Simulation summary

O (Cmcm) was studied in HSE06+D3, where its volume equals 12.3 Å³/atom.
Within DFT-r2SCAN, Ti4AuC2As (P-6m2) is found to have a volume of 13.6 Å³/atom.
Within DFT (LDA), MgSe (I-43m) is found to have a volume of 32.0 Å³/atom.
Mg4IrCu3 (P4/mmm) was studied in DFT-HSE06, where its volume equals 15.4 Å³/atom.
Within r2SCAN+D3(BJ), C2H2N2S2 (Pbca) (pressure: 3 GPa) is found to have a volume of 12.0 Å³/atom. In the lab, C2H2N2S2 (Pbca) at ambient pressure shows a volume of 14.53 Å³/atom (296 K, diffraction).
Within DFT-r2SCAN, PdNiSn4 (P4/mmm) (uniaxial strain ε = +2.25% along [001]) is found to have a volume of 21.6 Å³/atom.
La3S4 (I-43d) was studied in MACE-MPA-0 (machine-learned potential), where its volume equals 23.6 Å³/atom. Measurements on it find a volume of 23.76 Å³/atom (diffraction).
MnNi2Bi3S6 (C2/m) was studied in MACE-MPA-0 (machine-learned potential), where its volume equals 21.5 Å³/atom.